DFT results

* Fe6Co [R-3m]: DFT-r2SCAN bulk modulus K 187 GPa
* As$_2$Li$_2$Th [P-3m1, no. 164]: DFT-r2SCAN bulk modulus K 55 GPa
* C$_3$Sc$_4$ [I-43d, no. 220]: DFT-r2SCAN volume 13.3 Å³ per atom
* CaSnO3 [R-3]: DFT-HSE06 computed band gap E$_g$ 4.79 eV; vs measured: band gap = 4.4 eV (powder, optical absorption)
* CoGa$_7$Ni$_2$ [I4/mmm, no. 139], spin-orbit: if heavy: anisotropic Eliashberg theory in r²SCAN anisotropic Eliashberg T$_c$ (r2SCAN, with any spin-orbit correction) 2.5 K
* Be$_2$Ni [Fd-3m, no. 227], spin-orbit: if heavy: isotropic Eliashberg theory in r²SCAN isotropic Eliashberg T$_c$ (r2SCAN, SOC-corrected where applicable) 0.8 K
* O$_6$PbTa$_2$ [C2/c, no. 15], temperature: 300, mass of: Pb, mass: 118.7: Boltzmann equation in r²SCAN, with Pb's mass set to 118.7 directionally averaged κ$_L$ at room temperature from the r2SCAN phonon BTE with one element's mass altered 4.62 W/(m·K), largest principal value of the r2SCAN BTE lattice thermal conductivity tensor at room temperature with the mass of one element artificially altered 5.83 W/(m·K), minimum over directions of the lattice thermal conductivity κ$_l$ at room temperature from r2SCAN Boltzmann transport with mass substitution on one element 3.51 W/(m·K), ratio of maximum to minimum directional lattice thermal conductivity at room temperature from the Boltzmann transport equation with r2SCAN and an altered atomic mass for one element 1.66, orientationally averaged lattice thermal conductivity κ$_l$ at room temperature with monoisotopic elements and mass substitution on one species (Peierls–Boltzmann equation, r2SCAN) 4.63 W/(m·K), average frequency-normalised phonon broadening at room temperature from Boltzmann transport in r2SCAN with a modified mass for one element 2.11 %
* O$_{13}$Sc$_6$Ti$_2$ [Amm2, no. 38], (010) face: DFT (LDA) surface energy per unit area 1.04 J/m2